Compound & Symmetry & Functional & Volume [Å^3/atom] & measured \\
\hline
Li$_{3}$SbO$_{4}$ & I4/mmm & DFT (PBEsol) & 9 & Li3SbO4 (P2/c): volume 9.49 Å³/atom (293 K, diffraction) \\